C₄H₁₂Cl₂PtS₂ (P2₁/c) | ωB97X | computed bandgap: 9.13 eV
B4PAsSb2 (Amm2), at 1 GPa | HSE06 hybrid DFT | computed minimum direct band gap: 1.324 eV
C₄H₅BrN₂O (P1̄) | r²SCAN+D3(BJ) | atomic volume: 10.9 Å^3/atom [expt.: volume = 11.53 Å³/atom (293 K, diffraction)]
ZrPtSSe₃ (Cm) | rev-vdW-DF2 | onset energy of strong light absorption (abs. coeff. 10/μm): 1.078 eV | reflectance at 589 nm: 40.47 % | index of refraction n for 589 nm light: 3.611 | imaginary refractive index (589 nm): 1.732 | index of refraction n for 193 nm light: 1.492 | imaginary refractive index (193 nm): 1.865
Ba₃As₂Sb (P6̄2m), -1.2% isotropic strain within the (101̄0) plane | evGW0@PBEsol | computed minimum direct band gap: 1.194 eV
tetragonal strontium hafnate (I4/mcm) | MS0 | atomic volume: 13.6 Å^3/atom
Hg4SrAs2 (R-3m), -1.6% uniaxial strain along [11-20] | PET-OMAD-S (machine-learned potential) | atomic volume: 24.2 Å^3/atom
iridium niobium germanide (Ir₂NbGe₂) (I4/mmm) | HSE06 hybrid DFT (remark: without LO-TO splitting) | highest phonon wavenumber at q = 0 (without LO–TO splitting): 370 cm⁻¹
Ba2PtNiS6 (Fm-3m) | DFT (PBEsol) | computed bandgap: 0.00 eV
strontium magnesium oxide (SrMg₄O₅) (C2/m), +1.5% isotropic strain within the (001) plane | HSE06 hybrid DFT | computed bandgap: 5.00 eV
manganese scandium antimonide (MnScSb₂) (P3̄m1) | HSE06 hybrid DFT | near-Fermi-level density of states (DOS, window half-width ≈ 0.2 eV): 0.347 states/eV per atom | degree of spin polarisation around EF: 78.14 % | Hill shear modulus: 27.85 GPa | Young's modulus (Voigt–Reuss–Hill average): 72.62 GPa | c11: 84.24 GPa | c12: 45.84 GPa
niobium molybdenum iridium oxide (Nb₂MoIrO₈) (Imm2) | LAK | net magnetization: 0.08 μB per atom
intermetallic Cu₈Ru (I4/mmm) | DFT (PBEsol) | E_form: 0.14 eV per atom
SnGe₄S₃Te₂ (R3m), +0.8% isotropic strain within the (0001) plane | DFT-LDA (remark: doubtful: it relaxed to a cell whose proportions differ from the given one's by over 8%) | harmonic mean of the directional hole effective masses: 0.116 m_0 | ΔE vs. the undeformed cell: 0.959 meV per atom | average in-plane stress (tensile positive): 0.832 GPa
cadmium mercury zinc selenide (Cd₃Hg₂ZnSe₆) (P3m1) | Stillinger-Weber (force field) (remark: without LO-TO splitting) | highest phonon wavenumber at q = 0 (without LO–TO splitting): 309 cm⁻¹
magnesium iridium oxide (Mg₃IrO₆) (R3̄) | DFT-LDA (remark: doubtful: it includes the strain energy of another functional's geometry) | E_form: -2.33 eV per atom
gold indium antimonide (Au₄InSb₃) (Cmmm), +0.75% isotropic strain within the (010) plane | BEEF-vdW | near-Fermi-level density of states (DOS, window half-width ≈ 0.2 eV): 0.501 states/eV per atom | ΔE vs. the undeformed cell: 1.057 meV per atom | average in-plane stress (tensile positive): 0.928 GPa
cesium copper zirconium telluride (Cs₂Cu₂ZrTe₄) (C222) | r2SCAN meta-GGA | onset energy of strong light absorption (abs. coeff. 10/μm): 1.959 eV | reflectance at 589 nm: 34.53 % | index of refraction n for 589 nm light: 3.603 | imaginary refractive index (589 nm): 0.907 | index of refraction n for 193 nm light: 2.004 | imaginary refractive index (193 nm): 1.450
Mg₃GeZn₃O₇ (R3m) | SevenNet-0 (machine-learned potential) | atomic volume: 12.8 Å^3/atom
Co₅Ge₂Si₃ (P2/m) | MACE-MPA-0 (machine-learned potential) | atomic volume: 11.1 Å^3/atom
intermetallic Zr₅Pt₃ (P4̄m2) | PET-MAD-S 1.6 (machine-learned potential) | atomic volume: 19.2 Å^3/atom
ruthenium palladium arsenide (RuPdAs) (F4̄3m), keeping the RuPdP lattice | WC | near-Fermi-level density of states (DOS, window half-width ≈ 0.2 eV): 0.389 states/eV per atom | avg. Fermi velocity vF: 7.172 10⁵ m/s
MgCdZn4Se6 (P3m1) | DFT (PBEsol) | computed bandgap: 0.89 eV
Li14P2N6O3 (P-3), +2.4% biaxial strain in the (0001) plane | r2SCAN meta-GGA | lattice strain perpendicular to the (0001) planes: -1.316 %
intermetallic Au₂SnBi (Cm) | r2SCAN meta-GGA (remark: doubtful) | near-Fermi-level density of states (DOS, window half-width ≈ 0.4 eV): 0.370 states/eV per atom
lithium manganese telluride (Li₄MnTe₄) (I4̄2m) | DFT (PBEsol) | c44: 0.05 GPa | largest single-site spin moment (m_max): 3.153 μB
BaCaRuAlO₆ (F4̄3m) | DFT (PBEsol) (remark: not the ground state) | atomic volume: 11.5 Å^3/atom
intermetallic RbZnBi (P4/nmm) | PET-MAD-S 1.6 (machine-learned potential) | c44: 10.17 GPa | ν (Hill average): 0.243 | polycrystalline longitudinal sound velocity: 2.404 km/s | shear sound speed (polycrystalline): 1.401 km/s | ΘD (elastic): 144.1 K
intermetallic PdNi₄Ag (F4̄3m) | r2SCAN meta-GGA (remark: doubtful: a missing or small moment may come from starting with too little spin, or none) | E_form: 0.15 eV per atom
GaSiO₃ (P3̄1m) | DFT (PBEsol) | incompressibility: 150 GPa
Li4In2Al2Se3S5 (P1), +1% biaxial strain in the (100) plane, other dimensions held | DFT (PBEsol) | ΔE vs. the undeformed cell: 1.145 meV per atom | average in-plane stress (tensile positive): 0.931 GPa
yttrium tin telluride (Y₂SnTe₄) (P1̄), P1̄-type ordering | PET-OMAD-S (machine-learned potential) | atomic volume: 33.3 Å^3/atom